First-principles data

Crystal, Space group, System, Method, Remark, Result, experiment
tetragonal Pt-Cu-Zn compound Pt9CuZn2, #123, "Ga incorporated on the Zn sublattice, 1 in every 8 substituted", r2SCAN+SOC, doubtful: it includes the strain energy of another functional's geometry, substitutional energy -0.18 eV, -
SrPd4Bi2, P42/mnm, -, HSE06, -, theoretical band gap 0.00 eV, -
monoclinic CaSb2O4, #12, -, LDA, -, theoretical band gap 2.52 eV, -
rhombohedral Ba-Ni-Cu compound BaNiCu2(11-20) surface, #166, 8.3 Å thick layer, r2SCAN, -, work function φ 2.86 eV, -
orthorhombic ordered K0.6Na0.4I(1 0 0) surface, #71, 9.5 Å thick layer, HSE06, -, theoretical band gap 4.28 eV, -
LaTlSeTe, R3m, "(11-20) surface, 4.5 Å film", MVS, -, theoretical E_g (direct) 2.755 eV, -
orthorhombic Mn-Pd-Au-Ni compound MnPdAu4Ni6, #25, -, PBEsol, -, atomic volume 13.3 Å³ per atom, -
tetragonal Rh-Pd-Al compound Rh2PdAl3, #123, "Ni incorporated on the Pd sublattice, 1 in every 4 substituted", r2SCAN, -, unit cell dimension a 2.954 Å; unit cell dimension c 9.189 Å; avg. dopant–NN distance (14 neighbors) 2.754 Å; change in cell volume per atom -1.488 %, -
CsCl-type NpAs, Pm-3m, "neutral C interstitial, 32-atom cell", LDA, -, mean density of states in a window of roughly ±0.4 eV centred on E_F 2.552 states/eV per atom; spin polarisation of the electronic states near the Fermi level 86.89 %; cell spin magnetic moment 61.11 μB; max. atomic spin moment m_s 3.479 μB, -
orthorhombic MgCdZnSe3 (magnesium cadmium zinc selenide), #44, "(0 1 0) facet, 8.3 Å thick layer", HSE06, -, E_surf 0.37 J m-2, -
tetragonal La2Au4GaGe3 (lanthanum gold gallium germanide), #115, "Tl incorporated on the Ga sublattice, 1 in every 4 substituted", AM05, doubtful: it includes the strain energy of another functional's geometry, substitutional energy 1.08 eV, -
tetragonal Mg-Pd-Al compound Mg3Pd12Al, #123, "neutral Mg antisite on the Pd site (site 5 of 5), calculated in a cell of 32 atoms", r2SCAN, -, "avg. 1NN radial relaxation around the defect (+ outward, − inward) 0.021 Å; maximum change in position of a host atom 0.181 Å", -
beta-CuCNS, #186, "Se incorporated on the N sublattice, 1 in every 8 substituted", HSE06, -, theoretical largest energy gap near the Fermi level 1.731 eV; theoretical highest occupied to lowest unoccupied eigenvalue gap 0.000 eV; cell spin magnetic moment 1 μB; max. atomic spin moment m_s 0.360 μB, undoped CuCNS (P63mc): band gap 3.6 eV
monoclinic Ti-Nb-Ru compound Ti2Nb3Ru5, #12, -, PBEsol, -, bulk modulus K 247 GPa, -
CsBeBr3, Cmc21, "(010) surface, 21.4 Å film", r2SCAN, -, average nearest-neighbor distance 2.469 Å; shortest interatomic distance 2.133 Å, -
tetragonal Mo-Rh-Pt compound MoRh4Pt4(1 1 0) surface, #139, 11.5 Å thick layer, r2SCAN, -, mean density of states in a window of roughly ±0.2 eV centred on E_F 0.987 states/eV per atom, -
CsCaSbCl6, P312, "Pb substituting for Sb, 25% Pb", r2SCAN, -, cell spin magnetic moment 1 μB; max. atomic spin moment m_s 0.213 μB, -
AuCu7Sn8, P-3m1, "neutral Cu vacancy (site 2 of 4), 48-atom cell, from the pure elements", optPBE-vdW, doubtful: it includes the strain energy of another functional's geometry, ΔE_f 0.16 eV, -
trigonal Ir2HgO6 (iridium mercury oxide), #162, -, SCAN, -, mean density of states in a window of roughly ±0.4 eV centred on E_F 0.615 states/eV per atom; spin polarisation of the electronic states near the Fermi level -2.00 %; max. atomic spin moment m_s 0.423 μB, -
rhombohedral V3AgS6 (vanadium silver sulfide), #148, "(11-20) facet, 10.9 Å thick layer", PBEsol, "doubtful: the cells may differ in a second way, such as a distortion that only some of them made, so their differences needn't come from the stated change", mean density of states in a window of roughly ±0.2 eV centred on E_F 0.449 states/eV per atom, -
trigonal NiBiTe (nickel bismuth telluride), #156, "(11-20) facet, 16.0 Å thick layer", SG4, doubtful: it includes the strain energy of another functional's geometry, E_surf 0.79 J m-2, -
rhombohedral ZnHg3Se2Te2(11-20) surface, #160, 8.8 Å thick layer, r2SCAN, -, E_vac − E_CBM 4.28 eV, -
Li4CuNBr2, Immm, "(100) surface, 9.1 Å film", r2SCAN, -, E_surf 0.82 J m-2, -
rhombohedral HfZr2N (hafnium zirconium nitride), #166, "(11-20) facet, 9.6 Å thick layer", HSE06, -, theoretical band gap 0.00 eV, -